{"formula": "TiBrCl", "sg": "P4/nmm", "case": "(100) surface, 9.2 Å film", "xc": "GGA-PBEsol", "magnetic moment per atom [μ_B/atom]": 0.67}
{"formula": "NbS4Sb", "case": "2D sheet", "xc": "GGA-PBEsol", "work function φ [eV]": 5.70}
{"formula": "CrRe2", "sg": "P-3m1", "xc": "PW91", "DOS within ~0.2 eV of EF [states/eV per atom]": 1.104}
{"formula": "GePt4Si3", "sg": "P21/m", "case": "substitutional Ag on the Pt site (next to 2 Ge, 4 Pt and 4 Si), 12.5% Ag doping", "xc": "r²SCAN", "DOS within ~0.4 eV of EF [states/eV per atom]": 0.276}
{"formula": "HfO6Pb2Ti", "sg": "P4/mmm", "xc": "GGA-PBEsol", "volume per atom [Å3/atom]": 12.9}
{"formula": "theta-alumina(100) surface", "case": "22.9 Å slab", "xc": "HSE06@PBE", "VBM depth below vacuum [eV]": 8.14}
{"formula": "AlBe2Ni3", "sg": "P-3m1", "xc": "GGA-PBE", "crystal density [g/cm³]": 6.055, "average distance from each atom to its closest neighbor [Å]": 2.299, "cell length a [Å]": 3.838, "unit-cell parameter c [Å]": 4.753, "mean bond length at the Be site for 8-fold coordination [Å]": 2.346, "mean bond length at the Al site for 8-fold coordination [Å]": 2.388}
{"formula": "AsBa4BiO12Sb2", "sg": "I4/mmm", "xc": "MACE-MPA-0 (machine-learned potential)", "bulk modulus B0 [GPa]": 120}
{"formula": "CoFe2Pd", "sg": "P4/mmm", "case": "substitutional Cu on the Co site, 12.5% Cu doping", "xc": "GGA-PBE", "cell length a [Å]": 2.733, "unit-cell parameter c [Å]": 6.830, "⟨d⟩ from the doped site to its 12 NNs [Å]": 2.579, "volume change per atom [%]": 0.216}
{"formula": "L21 GeMnNi2(110) surface", "case": "8.2 Å slab", "xc": "GGA-PBE", "average distance from each atom to its closest neighbor [Å]": 2.471, "vertical distance between the film's topmost and bottommost nuclei [Å]": 6.442, "minimum distance between any two atoms [Å]": 2.429}
{"formula": "Mo3W(010) surface", "sg": "Cmmm", "case": "8.9 Å slab", "xc": "EAM (force field)", "γ_surf [J/m²]": 2.27}
{"formula": "SSb2Te2", "sg": "C2/m", "case": "2D sheet, 2-layer-thick film", "xc": "r²SCAN+D3(BJ)", "VBM depth below vacuum [eV]": 4.92}
{"formula": "rock-salt scandium nitride(110) surface", "case": "6.4 Å slab", "expt.": "bulk ScN (rock-salt, Fm-3m): smallest direct gap 2.1 eV", "xc": "GGA-PBEsol", "calculated direct band gap [eV]": 1.073}
{"formula": "AlGa2InO6", "sg": "R3", "xc": "DFT-LDA", "remark": "doubtful: it includes the strain energy of another functional's geometry", "ΔE_mix vs. R-3 GaAlO3 and R-3 GaInO3 [meV/atom]": 22.52}
{"formula": "GeSi9Sn2", "sg": "Fmm2", "xc": "r²SCAN", "volume per atom [Å3/atom]": 23.7}
{"formula": "InAlNSb", "sg": "R3m", "xc": "GGA-PBEsol", "remark": "doubtful: it includes the strain energy of another functional's geometry", "ΔHf [eV atom⁻¹]": 0.00}
{"formula": "copper (Cu)", "sg": "Fm-3m", "expt.": "a = 3.608 Å (fcc, 293 K)", "xc": "GGA-PBEsol", "cell length a [Å]": 3.568}
{"formula": "AsIn2P", "sg": "P-4m2", "case": "neutral vacant In site, pure-element reservoirs, 32-atom supercell", "xc": "PET-OMat-S (machine-learned potential)", "E_f [eV]": 3.49}
{"formula": "B1 lead selenide", "expt.": "volume 28.45 Å³/atom (120 K, diffraction)", "xc": "GGA-PBE", "volume per atom [Å3/atom]": 30.1}
{"formula": "CoPtSi2(010) surface", "sg": "Pmc21", "case": "11.8 Å slab", "xc": "r²SCAN", "average distance from each atom to its closest neighbor [Å]": 2.277, "vertical distance between the film's topmost and bottommost nuclei [Å]": 10.55, "minimum distance between any two atoms [Å]": 2.240}
{"formula": "BiSbSnTe4", "sg": "R3m", "case": "2D sheet, 2-layer-thick film", "xc": "HSE", "remark": "doubtful", "VBM depth below vacuum [eV]": 4.94}
{"formula": "Pb5Se2Te3(010) surface", "sg": "C2/m", "case": "12.6 Å slab", "xc": "r²SCAN", "calculated Eg [eV]": 1.19}
{"formula": "aluminum niobate (AlNbO4)", "sg": "I-4m2", "xc": "r²SCAN", "remark": "doubtful", "directionally averaged hole effective mass (harmonic mean) [mₑ]": 2.876}
{"formula": "Al5Mo3", "sg": "Pmmm", "case": "substitutional Nb on the Mo site (next to 8 Al and 4 Mo), 8.33% Nb doping", "xc": "GGA-PBEsol", "cell length a [Å]": 3.581, "lattice parameter b [Å]": 4.141, "unit-cell parameter c [Å]": 8.088, "⟨d⟩ from the doped site to its 12 NNs [Å]": 2.820, "volume change per atom [%]": 0.619}
{"formula": "B3 aluminum arsenide", "expt.": "band gap 2.23 eV (sphalerite, 298 K)", "xc": "GW (G0W0 from PBE)", "calculated Eg [eV]": 1.97}
{"formula": "CuPt-ordered AsIn2Sb", "case": "substitutional Sn on the Sb site, 1-in-7 replacement", "xc": "r²SCAN", "remark": "doubtful: it includes the strain energy of another functional's geometry", "ΔE_sub [eV]": 1.00}
{"formula": "Ge6Ti2W", "sg": "C222", "xc": "PET-MAD-S 1.6 (machine-learned potential)", "lowest zone-center optical phonon frequency (negative if imaginary) [1/cm]": 111.9}
{"formula": "MoNbRu6", "sg": "P4/mmm", "case": "neutral vacant Nb site, referenced to the elemental phases, 32 atoms per supercell, biaxial ε∥ = +2% in (001)", "xc": "PET-OMAD-S (machine-learned potential)", "E_f [eV]": 4.84}
{"formula": "GeMoSi", "sg": "I4mm", "case": "neutral Ge antisite on the Mo site, cell size N_atoms = 27", "xc": "GGA-PBEsol", "DOS within ~0.4 eV of EF [states/eV per atom]": 0.283}
{"formula": "Au7Cs2Rb2Sn2", "sg": "R3m", "xc": "PBEsol+D3(BJ)", "DOS within ~0.4 eV of EF [states/eV per atom]": 0.262}
{"formula": "Cd2SeTe2Zn(11-20) surface", "sg": "P3m1", "case": "6.6 Å slab", "xc": "WC", "calculated direct band gap [eV]": 1.711}
{"formula": "GePt2Si(100) surface", "sg": "Pmn21", "case": "9.1 Å slab", "xc": "GGA-PBE", "γ_surf [J/m²]": 1.24}